compound  space group  case  expt.  theory  remark  result
Na2H  P-3m1  neutral Na vacancy, 27-atom cell  -  PBEsol+D3(BJ)  -  density of states within about 0.4 eV of the Fermi level 0.183 states/eV per atom
InGaAl5PAs6  Cm  -  -  HSE06@PBE  -  theoretical band gap 1.85 eV
PtNa$_{2}$H$_{6}$(110)  Fm$\bar{3}$m  10.2 Å film  -  TPSS  -  electron affinity 2.38 eV
argutite (GeO$_{2}$)  -  (101)-oriented surface, 4.8 Å film  -  r²SCAN  -  mean distance to the nearest neighbour 1.738 Å; distance between the film's outermost nuclei 4.143 Å; shortest distance between two atoms 1.734 Å
SnSi$_{5}$C$_{4}$Ge$_{2}$  P3m1  -  -  GGA-PBE  -  lattice constant a 3.390 Å; lattice constant c 17.52 Å
CoTi  Pm$\bar{3}$m  -  -  r²SCAN  not the ground state  net moment 0.44 μB per atom
CdCl2  C2/m  Zn substituting for Cd, 1 in 12  undoped CdCl2 (R-3m): band gap 6.4 eV (single crystal, near-normal-incidence reflectance)  PBEsol+D3(BJ)  -  theoretical widest gap near the Fermi level 3.358 eV; theoretical gap between filled and empty levels 3.358 eV
HgCdSTe(11$\bar{2}$0)  R3m  8.7 Å film  -  GGA-PBEsol  -  ionization potential 5.39 eV